Calculated properties

With r2SCAN meta-GGA, we obtain for cubic ZrTaRu2 (Fm-3m, No. 225) (remark: the magnetic order is undecided) a magnetic moment of 0.08 μB/atom.
With r2SCAN+rVV10, we obtain for rhombohedral In2TeSe2 (R3m, No. 160) a hole mass in the heaviest direction of 1.106 mₑ, a holes' distance to the next band at their edge of 0.00 eV and a mean hole mass within the layers of 0.96 mₑ.
Calculations on orthorhombic K2NiAs2 (Cmcm, No. 63) with r2SCAN+rVV10 yield a static dielectric constant of 12.3.
With HSE06, on the structure from r2SCAN, of the electrons alone, at long wavelengths, we obtain for ferroelectric LiNbO3 a birefringence in HSE06 of 0.062 and a refractive index in HSE06 of 2.140. Measurements on it find a size of the birefringence of 0.09 (single crystal, at 589 nm) and a refractive index of 2.15 (at 1300 nm).
With r2SCAN+rVV10, we obtain for BaTeO3 (P21/m) a volume of 18.3 Å³/atom. When it is measured, the volume is 18.76 Å³/atom (diffraction).
Calculations on trigonal K2SrIr (P-3m1, No. 164) with r2SCAN meta-GGA yield a formation energy of -0.15 eV/atom.
With a learned potential, harmonic, on a structure that the potential relaxed and DFT didn't, we obtain for trigonal K2BaGe2Te2O12 (P-3, No. 147) a lowest optical phonon at Γ (negative if imaginary) by a learned potential of 55 cm⁻¹, a highest phonon at Γ without the LO shift by a learned potential of 751 cm⁻¹, a lowest phonon among the waves that double the cell (negative if imaginary) by a learned potential of 27 cm⁻¹, a most imaginary phonon (negative, or 0 if there is none) by a learned potential of 0 cm⁻¹, a top of the phonon spectrum by a learned potential of 757 cm⁻¹ and a mean phonon frequency by a learned potential of 387 cm⁻¹.
Calculations on orthorhombic BaRhPd (Imma, No. 74) with r2SCAN meta-GGA yield a density of 9.22 g/cm³, an energy above competing phases of 24 meV/atom, a cohesive energy of 4.24 eV/atom and a states at Fermi level of 0.54 per eV per atom.
Calculations on orthorhombic TlHgBr3 (Pnma, No. 62) with r2SCAN+rVV10 yield a calculated band gap of 2.35 eV.
With HSE06 hybrid DFT, we obtain for NaZn2ScO4 (P-3m1) a volume of 11.8 Å³/atom.
Calculations on CaReH8 (I-4) with the learned potential PET-MAD, at its own relaxed structure and not DFT's yield a volume in a learned potential, at its own relaxed structure of 9.59 Å³ per atom, a formation energy in a learned potential, at its own relaxed structures of -0.119 eV per atom and an energy above rivals in a learned potential, at its own relaxed structures of 160 meV per atom.
Calculations on BiNb2Se4 (R-3m) with r2SCAN meta-GGA yield a magnetic moment of 0.00 μB/atom.
Calculations on rhombohedral Cs2BiReO6 (R3, No. 146) with r2SCAN meta-GGA yield a density of 6.09 g/cm³, an energy above competing phases of 114 meV/atom and a cohesive energy of 4.54 eV/atom.
With r2SCAN meta-GGA, we obtain for NaAu2 (Fd-3m) a width of the hyperbolic range of photon energy of 0.00 eV, a chroma C* of 18, a lightness L* of 81, a redness a* of 17, a yellowness b* of 8 and a least plasma energy over polarisations of 5.81 eV.
With DFT (PBE), we obtain for cubic PdPb2 (Pa-3, No. 205) a magnetic moment of 0.00 μB/atom.
Calculations on cubic Cs2SeCl6 (Fm-3m, No. 225) with time-dependent LDA yield a main peak of electron energy loss by TDDFT of 22.9 eV.